{"compound": "GaAlNP", "space_group": "P3m1, No. 156", "method": "LDA", "remark": "doubtful", "c44 [GPa]": 55.93, "Poisson's ratio from the Hill-averaged bulk and shear moduli": 0.290, "Vickers hardness (empirical model) [GPa]": 8.999, "longitudinal acoustic velocity (polycrystalline average) [km/s]": 7.112, "transverse acoustic velocity v_T in polycrystalline form [km/s]": 3.869, "Debye temperature from elastic wave velocities [K]": 523.7}
{"compound": "Pb₂SnTiO₆", "space_group": "Imm2, No. 44", "method": "PBEsol", "m_h* (harmonic average over directions) [mₑ]": 0.629}
{"compound": "In₄LiF₅", "space_group": "R-3m, No. 166", "method": "BLYP", "remark": "doubtful: it includes the strain energy of another functional's geometry", "ΔE_f [eV per atom]": -1.81}
{"compound": "Sr₂ZrTiO₆", "space_group": "P4/mcc, No. 124", "method": "PW91", "ΔE_f [eV per atom]": -3.39}
{"compound": "Sc₂In₂Al₃N₇", "space_group": "R3m, No. 160", "system": "ε_biax = +3% in the (0001) plane", "method": "PBEsol", "lattice strain perpendicular to the (0001) planes [%]": -1.186}
{"compound": "ordered Cd₀.₅Zn₀.₅S", "space_group": "R3m, No. 160", "method": "PBE", "computed bandgap [eV]": 1.28}
{"compound": "Ba2CaWO6", "space_group": "Fm-3m", "system": "+1.6% biaxial strain in the (001) plane", "method": "PBEsol", "density [g cm⁻³]": 6.535, "mean nearest-neighbor separation [Å]": 2.174, "d_min(Ca–first shell) [Å]": 2.241, "maximum distance from Ca to its first-shell neighbors [Å]": 2.317, "lattice strain perpendicular to the (001) planes [%]": -0.766}
{"compound": "NbSiO4", "space_group": "Cmmm", "method": "PBE", "compression modulus [GPa]": 260}
{"compound": "Ge4SSe3", "space_group": "Pm", "method": "rev-vdW-DF2", "remark": "doubtful", "m_h* (harmonic average over directions) [mₑ]": 0.472}
{"compound": "Al₂CS", "space_group": "R3m, No. 160", "system": "ε_biax = -1.2% in the (0001) plane", "method": "MACE-MPA-0 (machine-learned potential)", "mean atomic volume [Å³ per atom]": 15.3}
{"compound": "EuGaAl₃", "space_group": "I-4m2, No. 119", "system": "ε_biax = +2% in the (001) plane", "method": "SevenNet-l3i5 (machine-learned potential)", "mean atomic volume [Å³ per atom]": 21.9}
{"compound": "t-selenium", "method": "r2SCAN+rVV10", "mean atomic volume [Å³ per atom]": 26.9, "observed": "volume 27.10 Å³/atom (diffraction)"}
{"compound": "TiO2", "space_group": "P3221", "system": "on the lattice of GeO2", "method": "PBE", "remark": "without LO-TO splitting", "highest Γ-point phonon frequency [cm^-1]": 888, "observed": "unstrained TiO2 (rutile, P42/mnm): highest zone-centre phonon 826 cm⁻¹ (single crystal, B2g mode)"}
{"compound": "CaZn₂O₃", "space_group": "P3m1, No. 156", "method": "PBEsol", "mean atomic volume [Å³ per atom]": 13.5}
{"compound": "BAlAs2", "space_group": "P-3m1", "method": "optB88-vdW", "DOS within ~0.2 eV of E_F [states/eV per atom]": 0.398, "mean magnitude of the group velocity on the Fermi surface [10⁵ m/s]": 8.494}
{"compound": "cadmium diarsenide (CdAs₂)", "space_group": "I4₁22, No. 98", "system": "ε_biax = +3% in the (001) plane", "method": "PBE+D3", "remark": "doubtful: the gap is so narrow that the bands may be crossed or inverted", "computed bandgap [eV]": 0.13, "observed": "unstrained CdAs2 (I4122): band gap 1.0 eV (approximate value, crystalline)"}
{"compound": "rutile germanium oxide", "method": "PBE", "ΔE_f [eV per atom]": -1.59, "observed": "formation enthalpy -580.1 kJ/mol, or -2.004 eV/atom (298.15 K)"}
{"compound": "calcite-type vanadium borate", "system": "ε_biax = -0.5% in the (0001) plane", "method": "SCAN", "net magnetization [μB/atom]": 0.40, "observed": "unstrained VBO3 (R-3c): saturation moment per atom 0.362 μB (single crystal, static magnetisation)"}
{"compound": "Cd₃S₂Se", "space_group": "Cm, No. 8", "system": "ε_biax = -0.75% in the (100) plane", "method": "PBEsol", "mean atomic volume [Å³ per atom]": 25.8}
{"compound": "Zn₃S₂Se", "space_group": "Cm, No. 8", "system": "ε_[100] = -2.4%, uniaxial", "method": "PBEsol", "m_h* (harmonic average over directions) [mₑ]": 0.359, "strain-induced change in total energy [meV/atom]": 3.386, "uniaxial stress (+ tensile, − compressive) [GPa]": -2.127}
{"compound": "Hf₂WMo₃N₆", "space_group": "P3m1, No. 156", "system": "external pressure of 2 GPa", "method": "r2SCAN", "mean atomic volume [Å³ per atom]": 10.5}
{"compound": "CrFeB₈", "space_group": "C2/m, No. 12", "method": "r2SCAN+rVV10", "DOS within ~0.2 eV of E_F [states/eV per atom]": 0.091}
{"compound": "InGaAl₂O₆", "space_group": "Cm, No. 8", "system": "ε_biax = +1.5% in the (010) plane", "method": "LDA", "CBM effective mass [mₑ]": 0.29}
{"compound": "BaAl₄", "space_group": "I4/mmm, No. 139", "system": "ε_[001] = -1.5%, uniaxial", "method": "r2SCAN", "DOS within ~0.2 eV of E_F [states/eV per atom]": 0.271, "strain-induced change in total energy [meV/atom]": 1.725, "uniaxial stress (+ tensile, − compressive) [GPa]": -1.462}
{"compound": "La2NiSiTe6", "space_group": "P4/mmm", "method": "PBE", "DOS within ~0.2 eV of E_F [states/eV per atom]": 0.546}
{"compound": "FeTi₂S₂Se₂", "space_group": "C2/m, No. 12", "system": "external pressure of 5 GPa", "method": "PBEsol", "maximum distance from Se to its first-shell neighbors [Å]": 2.551, "dilatation ΔV/V [%]": -3.839}
{"compound": "TlLi₃H₈N₄", "space_group": "I-4, No. 82", "method": "PBEsol", "m_h* (harmonic average over directions) [mₑ]": 2.756}
{"compound": "OsGe", "space_group": "P2₁3, No. 198", "system": "+1.6% equibiaxial strain in (111), other strain components zero", "method": "PET-OMAD-S+D3(BJ) (machine-learned potential)", "strain-induced change in total energy [meV/atom]": 9.330, "mean in-plane stress (negative in compression) [GPa]": 6.525}
{"compound": "BiSbSe₃", "space_group": "Cm, No. 8", "method": "HSE06", "remark": "doubtful: the step to a band edge, which was taken from another method's bands, may not hold here", "computed bandgap [eV]": 0.63}
{"compound": "VW3Si4", "space_group": "Pmm2", "method": "PBEsol", "density [g cm⁻³]": 10.38, "mean nearest-neighbor separation [Å]": 2.489, "lattice constant a [Å]": 3.045, "lattice parameter b [Å]": 7.186, "lattice parameter c [Å]": 5.223, "average of the 12 shortest interatomic distances from the V site [Å]": 2.752}
{"compound": "GaAlO₃", "space_group": "R-3, No. 148", "system": "ε_biax = -1.2% in the (10-10) plane", "method": "MACE-MPA-0 (machine-learned potential)", "mean atomic volume [Å³ per atom]": 9.2}
{"compound": "SbGa₂PAs₂", "space_group": "Cm, No. 8", "method": "PET-OMAD-S (machine-learned potential)", "softest optical mode frequency at q = 0 (negative if unstable) [cm^-1]": 41.10}